{"compound": "Cu2MgGeTe4", "space_group": "I-42m", "method": "r2SCAN meta-GGA", "crystallographic density D_x [g/cm^3]": 5.358, "mean nearest-neighbour distance [Å]": 2.611, "lattice parameter a [Å]": 6.167, "cell length c [Å]": 11.97, "mean bond length at the Te site for 4-fold coordination [Å]": 2.648}
{"compound": "GaTe", "space_group": "R-3m", "method": "HSE06+D3", "crystallographic density D_x [g/cm^3]": 5.290, "mean nearest-neighbour distance [Å]": 2.553, "lattice parameter a [Å]": 4.089, "cell length c [Å]": 25.66, "mean Te-site bond distance (CN = 3) [Å]": 2.669, "expt.": "GaTe (monoclinic, C2/m): density = 5.44 g/cm³"}
{"compound": "SnHf3", "space_group": "Pm-3n", "method": "r2SCAN meta-GGA", "crystallographic density D_x [g/cm^3]": 12.58, "mean nearest-neighbour distance [Å]": 2.867, "lattice parameter a [Å]": 5.569, "mean Hf-site bond distance (CN = 14) [Å]": 3.236}
{"compound": "Cu2GeS2Te", "space_group": "Cm", "method": "r2SCAN meta-GGA", "crystallographic density D_x [g/cm^3]": 5.193, "mean nearest-neighbour distance [Å]": 2.323, "mean bond length at the Cu site for 4-fold coordination [Å]": 2.378}
{"compound": "BaTa2O6", "space_group": "P4/mmm", "method": "HSE06 hybrid DFT", "crystallographic density D_x [g/cm^3]": 7.821, "mean nearest-neighbour distance [Å]": 2.062, "lattice parameter a [Å]": 3.958, "cell length c [Å]": 8.068, "mean Ba-site bond distance (CN = 12) [Å]": 2.788, "expt.": "BaTa2O6 (hexagonal, P6/mmm): density = 7.65 g/cm³ (experimental density)"}
{"compound": "Nb2AlN", "space_group": "P63/mmc", "method": "r2SCAN meta-GGA", "crystallographic density D_x [g/cm^3]": 6.754, "mean nearest-neighbour distance [Å]": 2.356, "lattice parameter a [Å]": 2.986, "cell length c [Å]": 14.45, "mean Nb-site bond distance (CN = 3) [Å]": 2.196}
{"compound": "YLu3O6", "space_group": "P3m1", "method": "r2SCAN meta-GGA", "crystallographic density D_x [g/cm^3]": 9.145, "mean nearest-neighbour distance [Å]": 2.229, "lattice parameter a [Å]": 3.589, "cell length c [Å]": 11.55, "mean radius of the first coordination shell around the lutetium site [Å]": 2.300}
{"compound": "HfW", "space_group": "P4/nmm", "method": "r2SCAN meta-GGA", "crystallographic density D_x [g/cm^3]": 16.07, "mean nearest-neighbour distance [Å]": 2.804, "lattice parameter a [Å]": 3.228, "cell length c [Å]": 7.183, "mean Hf-site bond distance (CN = 14) [Å]": 3.160}
{"compound": "ordered Ba0.5Ca0.5O", "space_group": "P4/mmm", "method": "r2SCAN meta-GGA", "crystallographic density D_x [g/cm^3]": 4.811, "mean nearest-neighbour distance [Å]": 2.618, "mean bond length at the Ba site for 6-fold coordination [Å]": 2.624, "mean bond length at the Ca site for 6-fold coordination [Å]": 2.624}
{"compound": "In4CdP4Se", "space_group": "R3m", "method": "r2SCAN meta-GGA", "crystallographic density D_x [g/cm^3]": 4.887, "mean nearest-neighbour distance [Å]": 2.554, "lattice parameter a [Å]": 4.195, "cell length c [Å]": 51.81, "mean In-site bond distance (CN = 4) [Å]": 2.565}
{"compound": "BaTiTa2O8", "space_group": "C2/m", "method": "HSE06 hybrid DFT", "crystallographic density D_x [g/cm^3]": 5.496, "mean nearest-neighbour distance [Å]": 1.919, "lattice parameter a [Å]": 9.163, "length of lattice vector b [Å]": 5.854, "cell length c [Å]": 7.606, "cell angle beta (conventional cell) [deg]": 91.01}
{"compound": "Bi2Te3", "space_group": "R-3c", "method": "r2SCAN meta-GGA", "crystallographic density D_x [g/cm^3]": 6.914, "mean nearest-neighbour distance [Å]": 3.138, "lattice parameter a [Å]": 7.915, "cell length c [Å]": 21.27, "mean Te-site bond distance (CN = 4) [Å]": 3.147, "expt.": "Bi2Te3 (rhombohedral, R-3m): density = 7.7 g/cm³ (293 K)"}
{"compound": "Be4Si3CN8", "space_group": "C2", "method": "r2SCAN meta-GGA", "crystallographic density D_x [g/cm^3]": 3.143, "mean nearest-neighbour distance [Å]": 1.636, "lattice parameter a [Å]": 8.741, "length of lattice vector b [Å]": 6.735, "cell length c [Å]": 5.602, "cell angle beta (conventional cell) [deg]": 128.5}
{"compound": "GaAgSr2", "space_group": "P4/mmm", "method": "r2SCAN meta-GGA", "crystallographic density D_x [g/cm^3]": 4.973, "mean nearest-neighbour distance [Å]": 3.367, "lattice parameter a [Å]": 3.816, "cell length c [Å]": 8.092, "mean Ga-site bond distance (CN = 8) [Å]": 3.361}
{"compound": "Zn2SnRb2Te4", "space_group": "C2/m", "method": "HSE06 hybrid DFT", "crystallographic density D_x [g/cm^3]": 4.934, "mean nearest-neighbour distance [Å]": 2.949, "lattice parameter a [Å]": 16.95, "length of lattice vector b [Å]": 4.502, "cell length c [Å]": 8.717, "cell angle beta (conventional cell) [deg]": 109.6}
{"compound": "InNiRhCd", "space_group": "F-43m", "method": "r2SCAN meta-GGA", "crystallographic density D_x [g/cm^3]": 10.29, "mean nearest-neighbour distance [Å]": 2.731, "lattice parameter a [Å]": 6.308, "mean Cd-site bond distance (CN = 8) [Å]": 2.731}
{"compound": "NaBe4P3", "space_group": "R-3m", "method": "r2SCAN meta-GGA", "crystallographic density D_x [g/cm^3]": 2.195, "mean nearest-neighbour distance [Å]": 2.229, "lattice parameter a [Å]": 3.637, "cell length c [Å]": 30.10, "mean radius of the first coordination shell around the phosphorus site [Å]": 2.241}
{"compound": "Ti3ZnC", "space_group": "Pm-3m", "method": "r2SCAN meta-GGA", "crystallographic density D_x [g/cm^3]": 5.140, "mean nearest-neighbour distance [Å]": 2.246, "lattice parameter a [Å]": 4.149, "mean Zn-site bond distance (CN = 12) [Å]": 2.933}
{"compound": "pyrite-type SiAs2", "method": "r2SCAN meta-GGA", "crystallographic density D_x [g/cm^3]": 5.323, "mean nearest-neighbour distance [Å]": 2.447, "lattice parameter a [Å]": 6.055, "nearest-neighbor distance averaged over As atoms [Å]": 2.405, "expt.": "a = 6.023 Å (diffraction); SiAs2 (Pbam): density = 4.3 g/cm³"}
{"compound": "Ge3C", "space_group": "P-3m1", "method": "r2SCAN meta-GGA", "crystallographic density D_x [g/cm^3]": 5.445, "mean nearest-neighbour distance [Å]": 2.102, "lattice parameter a [Å]": 3.643, "cell length c [Å]": 12.20, "mean C-site bond distance (CN = 4) [Å]": 2.039}
{"compound": "MgO2", "space_group": "Pa-3", "system": "+3% strain applied along the [001] axis", "method": "HSE06 hybrid DFT", "crystallographic density D_x [g/cm^3]": 3.257, "mean nearest-neighbour distance [Å]": 1.667, "smallest first-neighbour distance of magnesium [Å]": 2.075, "largest Mg–ligand distance in the first coordination shell [Å]": 2.134, "mean transverse strain ε_trans [%]": -0.651, "expt.": "unstrained MgO2 (Pa-3): density = 3.3 g/cm³"}
{"compound": "ordered Ta0.5Nb0.5W", "space_group": "F-43m", "method": "GGA-PBEsol", "crystallographic density D_x [g/cm^3]": 16.18, "mean nearest-neighbour distance [Å]": 2.776, "lattice parameter a [Å]": 6.410, "mean Nb-site bond distance (CN = 8) [Å]": 2.776}
{"compound": "Cd3Te2Cl2", "space_group": "I213", "method": "r2SCAN meta-GGA", "crystallographic density D_x [g/cm^3]": 5.258, "mean nearest-neighbour distance [Å]": 2.752, "lattice parameter a [Å]": 9.428, "mean Cd-site bond distance (CN = 4) [Å]": 2.760}
{"compound": "GaAuZr2", "space_group": "Pmmm", "method": "GGA-PBEsol", "crystallographic density D_x [g/cm^3]": 10.04, "mean nearest-neighbour distance [Å]": 2.934, "lattice parameter a [Å]": 3.114, "length of lattice vector b [Å]": 4.021, "cell length c [Å]": 5.930, "mean Ga-site bond distance (CN = 12) [Å]": 2.969}
{"compound": "CaZnGa4O8", "space_group": "F-43m", "method": "r2SCAN meta-GGA", "crystallographic density D_x [g/cm^3]": 5.462, "mean nearest-neighbour distance [Å]": 2.007, "lattice parameter a [Å]": 8.541, "mean bond length at the Zn site for 4-fold coordination [Å]": 2.028, "mean bond length at the Ca site for 4-fold coordination [Å]": 2.121}
{"compound": "ZrSrF6", "space_group": "Fm-3m", "method": "r2SCAN meta-GGA", "crystallographic density D_x [g/cm^3]": 2.793, "mean nearest-neighbour distance [Å]": 2.066, "lattice parameter a [Å]": 8.864, "mean Zr-site bond distance (CN = 6) [Å]": 2.016}
{"compound": "Co7Al", "space_group": "Fm-3m", "system": "+1.5% uniaxial strain along [001]", "method": "r2SCAN meta-GGA", "crystallographic density D_x [g/cm^3]": 8.192, "mean nearest-neighbour distance [Å]": 2.489, "smallest first-neighbour distance of aluminum [Å]": 2.489, "largest Al–ligand distance in the first coordination shell [Å]": 2.516, "mean transverse strain ε_trans [%]": -0.657}
{"compound": "Bi3Ru5CoMn3", "space_group": "Imm2", "method": "r2SCAN meta-GGA", "crystallographic density D_x [g/cm^3]": 11.96, "mean nearest-neighbour distance [Å]": 2.712, "lattice parameter a [Å]": 4.460, "length of lattice vector b [Å]": 13.38, "cell length c [Å]": 6.313, "mean bond length at the Ru site for 8-fold coordination [Å]": 2.737}
{"compound": "TaCrSrBaO6", "space_group": "F-43m", "method": "HSE06 hybrid DFT", "remark": "not the ground state", "crystallographic density D_x [g/cm^3]": 7.286, "mean nearest-neighbour distance [Å]": 2.151, "lattice parameter a [Å]": 7.963, "mean bond length at the Sr site for 12-fold coordination [Å]": 2.815, "mean bond length at the Ba site for 12-fold coordination [Å]": 2.815}
{"compound": "Ga2AlB6", "space_group": "R-3m", "method": "r2SCAN meta-GGA", "crystallographic density D_x [g/cm^3]": 4.712, "mean nearest-neighbour distance [Å]": 1.973, "lattice parameter a [Å]": 5.261, "cell length c [Å]": 10.20, "mean bond length at the Al site for 12-fold coordination [Å]": 2.441, "mean bond length at the Ga site for 12-fold coordination [Å]": 2.444}
{"compound": "gamma-MgH2", "system": "Pca2_1 starting structure", "method": "r2SCAN meta-GGA", "crystallographic density D_x [g/cm^3]": 1.486, "mean nearest-neighbour distance [Å]": 1.903, "lattice parameter a [Å]": 4.462, "length of lattice vector b [Å]": 5.388, "cell length c [Å]": 4.892, "minimum Mg–neighbor distance d_min [Å]": 1.903, "expt.": "a = 4.521, b = 5.438, c = 4.934 Å (295 K, powder diffraction, on the paper's own axes); MgH2 (tetragonal, P42/mnm): density = 1.45 g/cm³ (298 K)"}
{"compound": "SnAl4Sb2Te", "space_group": "I-42m", "method": "r2SCAN meta-GGA", "crystallographic density D_x [g/cm^3]": 4.150, "mean nearest-neighbour distance [Å]": 2.663, "lattice parameter a [Å]": 6.199, "cell length c [Å]": 12.45, "mean bond length at the Al site for 4-fold coordination [Å]": 2.689}